First-principles data

crystal  space group  case  functional  remark  result  observed
rhombohedral LaSc$_2$SbO$_6$  R32, rhombohedral  -  SevenNet-0 (machine-learned potential)  -  average volume per atom 13.5 A^3/atom  -
Sc3Nb3Bi2  Amm2  at 2 GPa  DFT-PBE  -  average volume per atom 20.8 A^3/atom  -
Bi2S3  R-3m  +0.75% biaxial strain in the (0001) plane  r²SCAN+D3(BJ)  -  minimum optical phonon frequency ω$_{min}$ at the Γ point (imaginary modes negative) 40.85 1/cm  -
monoclinic ordered Ge$_{0.125}$Si$_{0.875}$C  Pm, monoclinic  -  PET-OMAD-S (machine-learned potential)  -  incompressibility 209 GPa  -
β-Si$_3$N$_4$  P6$_3$/m, hexagonal  +1.2% uniaxial strain along [1-100]  GFN1-xTB (tight binding)  -  average volume per atom 11.4 A^3/atom  unstrained Si3N4 (P63/m): volume = 10.39 Å³/atom (150 K, diffraction)
monoclinic KYAg$_8$ intermetallic  C2/m, monoclinic  -  DFT-PBE  -  unit-cell parameter a 13.72 angstrom; unit cell dimension b 4.525 angstrom; cell parameter along the c axis 7.672 angstrom; D$_{calc}$ 7.229 g cm⁻³; mean nearest-neighbour distance 2.886 angstrom; angle between the a and c axes of the conventional cell 107.2 °  -
orthorhombic SnSe (tin selenide)  Cmcm, orthorhombic  on the lattice of PbSe  rev-vdW-DF2  -  calculated direct band gap 0.492 eV  unstrained SnSe (orthorhombic layered, Pnma): smallest direct gap = 1.06 eV (single crystal, 300 K, spectroscopic ellipsometry)
InBiPI  -  free-standing 2D crystal  hybrid DFT (HSE06)  doubtful  valence band maximum below the vacuum level 4.32 eV  -